DFT results

V2AlC MAX phase, +0.75% biaxial strain in the (10-10) plane
functional: r2SCAN
cell volume per atom: 12.0 Å³/atom

intermetallic Co4PtNi4 [No. 139], +1.2% uniaxial strain along [100]
functional: r2SCAN
cell volume per atom: 11.3 Å³/atom

InAlPAs [No. 156], +1.5% uniaxial strain along [1-100]
functional: PET-OMAD-S+D3(BJ) (machine-learned potential)
cell volume per atom: 23.5 Å³/atom

Y5NiSe4 [I4/m]
functional: r2SCAN+rVV10
cell volume per atom: 23.5 Å³/atom

intermetallic Pt9AuSn2 [No. 123], +1% biaxial strain in the (001) plane
functional: HSEsol
cell volume per atom: 15.7 Å³/atom

Na4Ga4As3P [No. 1]
functional: PET-OMAD-S (machine-learned potential)
cell volume per atom: 22.5 Å³/atom

C22H16N2 [No. 14], at 2 GPa
functional: PET-OMAD-S+D3(BJ) (machine-learned potential)
cell volume per atom: 8.4 Å³/atom
experiment: C22H16N2 (P21/c) at ambient pressure: volume = 10.29 Å³/atom (120 K, diffraction)

BaCuBiS3 [P21/m], -0.75% uniaxial strain along [010]
functional: MACE-MPA-0 (machine-learned potential)
cell volume per atom: 26.0 Å³/atom

Li2TcF6 (lithium technetium fluoride) [No. 164]
functional: r2SCAN
cell volume per atom: 15.5 Å³/atom

Ti4SnS10 [C2/m], +1.2% biaxial strain in the (001) plane
functional: HSE06+D3
cell volume per atom: 20.7 Å³/atom

Fe4Co3MnB4 [Amm2]
functional: PBEsol
cell volume per atom: 8.5 Å³/atom

infinite-layer LaNiO2, at 10 GPa
functional: OFR2
cell volume per atom: 12.1 Å³/atom

PNS2Cl6 [No. 71]
functional: rev-vdW-DF2
cell volume per atom: 23.0 Å³/atom

Ba4Ca2SnGeTe8 [No. 12]
functional: r2SCAN
cell volume per atom: 37.4 Å³/atom

YSc2O3 (yttrium scandium oxide) [No. 164]
functional: MACE-MPA-0 (machine-learned potential)
cell volume per atom: 12.3 Å³/atom

LaSiO [R-3m]
functional: MS1
cell volume per atom: 20.1 Å³/atom

TiSn2S2Te2Se2 [No. 12]
functional: r2SCAN+D3(BJ)
cell volume per atom: 26.6 Å³/atom

intermetallic Pd7Au [No. 225]
functional: WC
cell volume per atom: 15.0 Å³/atom

ScZrTaO6 [P-31c]
functional: SevenNet-0 (machine-learned potential)
cell volume per atom: 12.5 Å³/atom

Ta5Se4 (tantalum selenide) [No. 87]
functional: LDA
cell volume per atom: 17.9 Å³/atom

CdTiO3 (cadmium titanium oxide) [No. 33]
functional: r2SCAN
cell volume per atom: 11.1 Å³/atom
experiment: volume = 11.03 Å³/atom (diffraction)

Pd3Au8 [C2/m]
functional: EAM (force field)
cell volume per atom: 16.3 Å³/atom

Mg2Zn3Se4Te [No. 44]
functional: PBEsol
cell volume per atom: 25.0 Å³/atom

intermetallic Nb3TaCo4 [No. 123]
functional: PBEsol
cell volume per atom: 14.1 Å³/atom

TaNbSi2 (tantalum niobium silicide) [No. 166]
functional: PBEsol
cell volume per atom: 16.6 Å³/atom

Sc2TeS [No. 123]
functional: r2SCAN-L
cell volume per atom: 21.8 Å³/atom

intermetallic Ca4Ni4Al [No. 12], +0.75% biaxial strain in the (010) plane
functional: HISS
cell volume per atom: 20.8 Å³/atom

Bi3S3O2 [No. 139], at 3 GPa
functional: PET-OMAD-S+D3(BJ) (machine-learned potential)
cell volume per atom: 18.8 Å³/atom
experiment: Bi3S3O2 (I4/mmm) at ambient pressure: volume = 20.31 Å³/atom (diffraction)

C28H12F4N4O2S2 [No. 2], at 2 GPa
functional: r2SCAN+D3(BJ)
remark: doubtful: the cell isn't fully relaxed
cell volume per atom: 9.9 Å³/atom
experiment: C28H12F4N4O2S2 (P-1) at ambient pressure: volume = 11.58 Å³/atom (298 K, diffraction)

AgNCO [No. 63], at 8 GPa
functional: HSE06+D3
cell volume per atom: 12.4 Å³/atom

intermetallic Fe8Au [No. 71], spins ferromagnetic
functional: PBEsol
cell volume per atom: 11.9 Å³/atom

C6Cl4O2 [No. 14], +0.75% biaxial strain in the (001) plane
functional: HSE06+D3
cell volume per atom: 17.9 Å³/atom
experiment: unstrained C6Cl4O2 (P21/c): volume = 16.71 Å³/atom (123 K, diffraction)